| Crystal | Symmetry | System | Method | Result | observed |
|---|---|---|---|---|---|
| delafossite PdCoO2 | - | at 10 gigapascals | r2SCAN | density of states within about 0.2 eV of the Fermi level 0.110 states/eV per atom; Drude plasma energy (mean over directions) 3.955 eV; Drude plasma energy (in the basal plane) 4.841 eV; resistivity times mean free path, ρλ (mean over directions) 22.68 10⁻¹⁶ Ω m²; resistivity times mean free path, ρλ (in the basal plane) 15.14 10⁻¹⁶ Ω m² | PdCoO2 (R-3m) at ambient pressure: plasma energy = 0.285 eV (single crystal, along c, 295 K, polarized reflectance), plasma energy = 4.09 eV (single crystal, in the basal plane, Drude fit to the optical conductivity) |
| HfSeTe | P3m1 | - | r2SCAN+D3(BJ) | density of states within about 0.2 eV of the Fermi level 0.178 states/eV per atom | - |
| tetragonal W4Cr | I4/m | - | HSE06 | density of states within about 0.2 eV of the Fermi level 0.348 states/eV per atom; shear modulus (Hill average) 161.1 GPa; Young's modulus (Hill average) 413.6 GPa; elastic constant C11 539.8 GPa; elastic constant C12 220.3 GPa; elastic constant C13 195.9 GPa | - |
| HfAsP | P4/nmm | - | OFR2 | density of states within about 0.2 eV of the Fermi level 0.342 states/eV per atom | - |
| orthorhombic Pb3Ge5 | Amm2 | in the Sn3Ge5 lattice | mBEEF | density of states within about 0.2 eV of the Fermi level 0.138 states/eV per atom | - |
| hexagonal CaZnGa | P63/mmc | at 0.5 gigapascals | PBEsol | density of states within about 0.2 eV of the Fermi level 0.408 states/eV per atom | - |
| famatinite Cu3SbS4 | - | uniaxial ε_[100] = +2%, ε_⊥ = 0 | r2SCAN+D3(BJ)+SOC | density of states within about 0.2 eV of the Fermi level 0.151 states/eV per atom; energy relative to the unstrained cell 2.433 meV/atom; uniaxial stress, positive in tension 2.042 GPa | - |
| CuAu2Zn | P4/mmm | - | rMS-RPBEl | density of states within about 0.2 eV of the Fermi level 0.304 states/eV per atom | - |
| rhombohedral TaV5C3 | R3 | - | HSE06 | density of states within about 0.2 eV of the Fermi level 0.324 states/eV per atom | - |
| orthorhombic LaYCo | Immm | uniaxial strain ε = +1.6% along [100] | r2SCAN+rVV10 | density of states within about 0.2 eV of the Fermi level 0.845 states/eV per atom; energy relative to the unstrained cell 1.543 meV/atom; uniaxial stress, positive in tension 1.130 GPa | - |
| RuLiZn2 | Fm-3m | - | PBEsol | density of states within about 0.2 eV of the Fermi level 0.456 states/eV per atom; shear modulus (Hill average) 42.71 GPa; Young's modulus (Hill average) 114.9 GPa; elastic constant C11 143.5 GPa; elastic constant C12 113.4 GPa; elastic constant C44 83.07 GPa | - |
| trigonal PbSi2CGe2 | P3m1 | +2% (11-20) biaxial strain | mBEEF | density of states within about 0.2 eV of the Fermi level 0.043 states/eV per atom; energy relative to the unstrained cell 8.387 meV/atom; mean in-plane stress, positive in tension 3.525 GPa | - |
| tetragonal SrPdRuGe2 | I-4m2 | - | HSE06 | density of states within about 0.2 eV of the Fermi level 0.237 states/eV per atom; shear modulus (Hill average) 61.27 GPa; Young's modulus (Hill average) 149.6 GPa; elastic constant C11 194.0 GPa; elastic constant C12 70.14 GPa; elastic constant C13 54.73 GPa | - |
| rhombohedral Nb2AuC | R-3m | - | GAM | density of states within about 0.2 eV of the Fermi level 0.463 states/eV per atom; mean Fermi velocity 4.765 10⁵ m/s | - |
| monoclinic Se | C2/m | at 3 gigapascals | LDA | density of states within about 0.2 eV of the Fermi level 0.585 states/eV per atom; mean Fermi velocity 6.293 10⁵ m/s | - |
| ScTaMo4 | F-43m | - | SCAN | density of states within about 0.2 eV of the Fermi level 0.471 states/eV per atom | - |